Simulation summary

ordered In0.75Ga0.25Te0.25Se0.75 in No. 156; PET-MAD-S 1.6+D3(BJ) (machine-learned potential) (remark: without LO-TO splitting); ω_max(Γ) 258 1/cm
ScInGaN3 in No. 44; PBEsol; formation energy per atom -0.73 eV atom⁻¹
Fe3Co2Pd in No. 123; PBEsol; formation energy per atom -0.02 eV atom⁻¹
ordered Ga0.125Al0.875P in No. 160, under biaxial strain of +2% in the (11-20) plane, other dimensions fixed; PBEsol; direction-averaged hole mass mh (harmonic mean) 0.354 mₑ; ΔE vs. the undeformed cell 10.11 meV/atom; half-trace of the in-plane stress tensor (compression negative) 3.863 GPa
gallium(II) sulfide (GaS), sheet; PBE; effective mass of electrons 0.33 mₑ
K2CuSb in No. 63; PET-OMAD-S (machine-learned potential) (remark: without LO-TO splitting); ω_max(Γ) 244 1/cm
NbP in I41md, at 5 GPa; PBEsol; volumetric change -2.369 %
LiAlPI in P63mc, -2% biaxial strain in the (0001) plane; PBEsol; ΔE vs. the undeformed cell 4.316 meV/atom; half-trace of the in-plane stress tensor (compression negative) -1.369 GPa
ordered Ba0.5Sr0.5ZrO3 in No. 123, under biaxial strain of +2% in the (001) plane, other dimensions fixed; PBEsol; mean distance to the closest neighbouring atom 2.270 angstrom; shortest Sr–neighbor distance in the first coordination shell 2.936 angstrom; d_max from Sr to its first coordination shell 3.002 angstrom
LaTaP2Cl2 in R-3m; PET-OMat-S (machine-learned potential); incompressibility 63 GPa
Pb2CuO2Br in No. 166; PBE+U (remark: doubtful); direction-averaged hole mass mh (harmonic mean) 1.054 mₑ
MoGeSi in Pnma, +2.4% biaxial strain in the (001) plane; PET-MAD-S 1.6 (machine-learned potential); V/N 15.4 Å3/atom
ordered Sc0.5In0.5N in No. 129; PET-MAD-S 1.6 (machine-learned potential); formation energy per atom -1.07 eV atom⁻¹
Mg2AgCd in No. 225, under 8 GPa pressure; PET-OMAD-S (machine-learned potential); V/N 17.0 Å3/atom
ordered NdAl0.5Ga0.5O3 in No. 148, under biaxial strain of +3% in the (0001) plane, other dimensions fixed; revTPSS; magnetic moment 0.60 μB/atom
Ga3B2N5 in I-4m2, +1.5% shear strain between [001] and [110]; PBEsol; direction-averaged hole mass mh (harmonic mean) 0.515 mₑ; ΔE vs. the undeformed cell 1.168 meV/atom; shear stress σs 2.795 GPa
Y2OSe2 in No. 62; MACE-MPA-0+D3(BJ) (machine-learned potential); formation energy per atom -2.60 eV atom⁻¹
GeInSbTe4, sheet, lattice parameters set to GeBiSbTe4 values; PBE (remark: doubtful); ionization potential (IP) 5.19 eV
ordered In0.5Ga0.5S0.5Se0.5 in No. 6; PBE+D3(BJ); V/N 25.3 Å3/atom
In2AlPAs2 in No. 119; LDA; V/N 24.8 Å3/atom
alpha-vanadium(V) oxide in No. 59, under biaxial strain of -0.5% in the (100) plane; PBEsol; d_max from O to its first coordination shell 2.014 angstrom; (100) out-of-plane strain 0.307 %
PdNiGe2 in No. 11, under biaxial strain of +3% in the (010) plane, other dimensions fixed; PBEsol; electronic DOS in a window of about ±0.2 eV centered on the Fermi energy 0.377 states/eV per atom; ΔE vs. the undeformed cell 22.95 meV/atom; half-trace of the in-plane stress tensor (compression negative) 8.152 GPa
W7Mo in C2/m, -1.2% biaxial strain in the (001) plane; PBEsol; electronic DOS in a window of about ±0.2 eV centered on the Fermi energy 0.493 states/eV per atom; ΔE vs. the undeformed cell 8.001 meV/atom; half-trace of the in-plane stress tensor (compression negative) -6.918 GPa
rock-salt CsBr in Fm-3m, -3% biaxial strain in the (001) plane; HSE06; computed band gap 5.51 eV; vs experiment: unstrained CsBr (Pm-3m): band gap = 7.3 eV